Calculated properties

According to DFT (r2SCAN), Ge₄Si₃C in Pm, no. 6 (-2.4% equibiaxial strain in (100)) has a mean atomic volume of 18.0 Å3/atom. At the DFT (r2SCAN) level, Pb₂Be₄S₃Se₃ in P3m1, no. 156 (constrained to the Hg₂Be₄S₃Se₃ lattice) shows a nearest-neighbor distance averaged over all atoms of 2.176 Å and an average distance from the Pb site to its 4 nearest neighbors of 2.705 Å. At the DFT (r2SCAN) level, GaAl₅P₆ in P-4m2, no. 115 (at p = 2 GPa) shows a (V − V0)/V0 of -2.088 %. According to DFT-PBEsol, BaSe₃ in P-42₁m, no. 113 (+1.2% uniaxial strain parallel to [100]) has a lowest ω_opt(Γ) (< 0 if imaginary) of 58.00 1/cm, an isotropic average of the lattice thermal conductivity tensor at room temperature of 1.085 W/(m K), a lattice thermal conductivity perpendicular to the c axis at room temperature of 1.081 W/(m K), a κph ∥ c at room temperature of 1.093 W/(m K) and an average lattice thermal conductivity of the isotopically pure crystal at room temperature of 1.092 W/(m K). Experiment gives unstrained BaSe3 (P-421m) a thermal conductivity of 1.07 W/(m K) (polycrystal, 295 K, total thermal conductivity of a semiconductor). According to MACE-MPA-0 (machine-learned potential), In2AlGaSe4 in C2 has an arithmetic mean of the Voigt and Reuss shear moduli of 8.32 GPa, a Young's modulus E in the Hill approximation of 21.23 GPa, an ω_max(Γ) of the simulation cell of 340.6 1/cm, a Poisson's ratio from the Hill-averaged bulk and shear moduli of 0.275, an isotropic aggregate VP of 2.388 km/s and an isotropic aggregate VS of 1.329 km/s. According to DFT (r2SCAN), CsVOBrCl₃ in P1, no. 1 (+2% equibiaxial strain in (100)) has a maximum distance from Cl to its first-shell neighbors of 2.295 Å and a lattice strain Δd/d0 of the (100) planes of -2.098 %. At the DFT-PBEsol level, SnSi₄C₂Ge₃ in Imm2, no. 44 shows a formation energy from the elements of 0.27 eV atom⁻¹. According to r2SCAN+D3(BJ), NaCa₂PO in P4/mmm, no. 123 has a calculated energy band gap of 1.35 eV. At the MGGAC level, In₂AlGaS₄ in P1, no. 1 shows a hole conductivity effective mass (directional harmonic mean) of 0.422 mₑ. According to DFT (r2SCAN), Au₂CuSi in P4/mmm, no. 123 has a formation energy from the elements of 0.14 eV atom⁻¹. According to hybrid DFT (HSE06), MgAg₃B in P6₃/mmc, no. 194 has a calculated energy band gap of 0.00 eV. According to DFT (r2SCAN), B₂PSb in R3m, no. 160 (+4.5% equibiaxial strain in (0001)) has a mean atomic volume of 16.0 Å3/atom. At the DFT-PBEsol level, CsLaMo₂O₈ in P-3m1, no. 164 shows a bulk modulus B0 of 20 GPa. At the DFT-PBEsol level, Ta2ZrC3 in Immm shows a formation energy from the elements of -0.79 eV atom⁻¹. At the MS-B86bl level, HfSe₃ in P2₁/m, no. 11 (-1% equibiaxial strain in (001)) shows a calculated energy band gap of 0.30 eV. In experiments on unstrained HfSe3 (ZrSe3 type, P21/m), the optical gap is 1.02 eV (diffuse reflectance spectroscopy). At the r2SCAN-L level, Al₂Ir in Pmmm, no. 47 shows a near-Fermi-level density of states (DOS, window half-width ≈ 0.2 eV) of 0.322 states/eV per atom. According to PET-OMat-S (machine-learned potential), PdCu4Sn in F-43m has a bulk modulus B0 of 120 GPa. According to DFT-PBEsol, MgWS₄ in P2/c, no. 13 (-1.5% equibiaxial strain in (100)) has a lowest ω_opt(Γ) (< 0 if imaginary) of 46.44 1/cm. At the DFT-PBEsol level, LiInSnTe3Se in P1 (remark: doubtful) shows a static εr of 14.2. At the rev-vdW-DF2 level, AlTe in P6₃/mmc, no. 194 shows a near-Fermi-level density of states (DOS, window half-width ≈ 0.2 eV) of 0.290 states/eV per atom, an average vF of 5.430 10⁵ m/s and a total energy with respect to the R3m structure of 260.7 meV per atom. According to hybrid DFT (HSE06), chalcopyrite AgTlSe2 in I-42d (-2.25% biaxial strain in the (100) plane) has a mean atomic volume of 28.9 Å3/atom. In the lab, unstrained AgTlSe2 (P-31m) shows a volume of 28.01 Å³/atom (diffraction). According to DD-RSH-CAM, K₂MgC₂O₆ in R-3m, no. 166 has a calculated energy band gap of 9.39 eV. According to r2SCAN+rVV10, In₃GaN₂As₂ in Amm2, no. 38 has a near-Fermi-level density of states (DOS, window half-width ≈ 0.2 eV) of 0.132 states/eV per atom. According to BEEF-vdW, Mg₃In₂O₆ in R3m, no. 160 has a calculated min. direct gap of 1.656 eV. According to hybrid DFT (HSE06), ZrHf2Ru in P4mm has a mean atomic volume of 19.8 Å3/atom. At the DFT (r2SCAN) level, PtZn₅ in P2/m, no. 10 shows a near-Fermi-level density of states (DOS, window half-width ≈ 0.4 eV) of 0.241 states/eV per atom and an ω_max(Γ) of the simulation cell of 211.5 1/cm. According to DFT-PBEsol, RhIn₂ in Fm-3m, no. 225 has a lowest ω_opt(Γ) (< 0 if imaginary) of 144.2 1/cm. At the DFT-PBEsol level, ScAlN₂ in R-3m, no. 166 (at p = 12 GPa) shows a mean atomic volume of 9.3 Å3/atom. According to DFT-PBEsol, AlBN2 in R3m (-0.8% uniaxial strain along [0001]) has a calculated energy band gap of 3.08 eV. According to DFT (r2SCAN), BaSbAsBi in Cm, no. 8 has a formation energy from the elements of -0.62 eV atom⁻¹. According to Tersoff (force field), Ge₃Si₅ in R3m, no. 160 (+1.6% uniaxial strain parallel to [0001]) has a lowest ω_opt(Γ) (< 0 if imaginary) of 80.23 1/cm. At the HISS level, SrZn₂AlGe in I4mm, no. 107 shows a near-Fermi-level density of states (DOS, window half-width ≈ 0.2 eV) of 0.184 states/eV per atom.